[PBEsol] ordered LaW2Si0.5Ge1.5C [I4mm, No. 107], uniaxial [110] strain of -1.6%: average volume per atom = 16 Å³/atom
[HSEsol] Br6HgKLa [P312, No. 149], under 1 GPa pressure: average volume per atom = 34 Å³/atom
[HSE06] Li2O3Zr [Cmmm, No. 65]: average volume per atom = 11 Å³/atom
[LDA] IrPd [P-6m2]: average volume per atom = 14 Å³/atom
[PET-OMAD-S (machine-learned potential)] Li2MgSSe3Sn [P1, No. 1]: average volume per atom = 24 Å³/atom
[N12] Se2Sr3Te [P-3m1, No. 164]: average volume per atom = 32 Å³/atom
[PBEsol] CuNi2Ta [P4/mmm, No. 123]: average volume per atom = 12 Å³/atom
[AM05] Mg3GaN [Pm-3m]: average volume per atom = 16 Å³/atom
[r2SCAN-L] AuMg3Pt2 [P4/mmm, No. 123], biaxial ε∥ = +1.5%, (110) plane: average volume per atom = 17 Å³/atom
[HSE06] Hf2CrN [P63/mmc] (remark: not the ground state; doubtful): average volume per atom = 16 Å³/atom
[MACE-MPA-0 (machine-learned potential)] GeMnRhTi [F-43m, No. 216], biaxial ε∥ = -1.6%, (001) plane: average volume per atom = 14 Å³/atom
[r2SCAN] ClLaSe [Pnma, No. 62]: average volume per atom = 25 Å³/atom
[AM05] sulvanite-type Cu3Te4V: average volume per atom = 25 Å³/atom
[HSE06+D3] TePCl [P3m1]: average volume per atom = 25 Å³/atom
[GAM] AsSi [I4mm, No. 107]: average volume per atom = 19 Å³/atom
[r2SCAN+rVV10] ClO6PtRb [P312, No. 149]: average volume per atom = 14 Å³/atom
[r2SCAN] GaAl3N3As [Pm], +1.6% uniaxial strain along [100]: average volume per atom = 13 Å³/atom
[r2SCAN] Cd2Se3Zn [Cm, No. 8]: average volume per atom = 27 Å³/atom
[r2SCAN] Pb2SSnTe2 [P3m1, No. 156], under 6 GPa pressure: average volume per atom = 28 Å³/atom
[mBEEF] AuV [P4/mmm, No. 123]: average volume per atom = 15 Å³/atom
[rev-vdW-DF2] BeTe [P-3m1, No. 164]: average volume per atom = 23 Å³/atom
[HSE06] Mo2TaV [C2/m, No. 12]: average volume per atom = 15 Å³/atom
[r2SCAN+SOC] GeSSc2 [P6_3/mmc, No. 194]: average volume per atom = 20 Å³/atom
[r2SCAN] CuHfIrSc [F-43m, No. 216]: average volume per atom = 17 Å³/atom
[PBEsol] ordered In0.5Ga1.5AsN [Pm, No. 6]: average volume per atom = 17 Å³/atom
[HSE06] Ba2CuGe6Ni [Amm2, No. 38]: average volume per atom = 21 Å³/atom
[PBEsol+D3(BJ)] AuPSr2 [R3m, No. 160]: average volume per atom = 29 Å³/atom
[GFN1-xTB (tight binding)] CdPb6Se7 [I4/mmm, No. 139]: average volume per atom = 26 Å³/atom
[PET-OMAD-S (machine-learned potential)] Cs2ZrCl6 [P-3m1]: average volume per atom = 30 Å³/atom; vs measured: Cs2ZrCl6 (Fm-3m): volume 31.31 Å³/atom (diffraction)
[vdW-DF-cx] ordered HgSe0.2Te0.8 [Imm2, No. 44]: average volume per atom = 34 Å³/atom
[r2SCAN] In3P3S3Tl2 [Pm, No. 6]: average volume per atom = 27 Å³/atom
[r2SCAN] LaRuGe [P4/nmm]: average volume per atom = 22 Å³/atom